{"compound": "MgNi2", "space_group": "Fd-3m", "method": "EAM (force field)", "atomic volume [Å³/atom]": 15, "measured": "MgNi2 (P63/mmc): volume 13.29 Å³/atom (diffraction)"}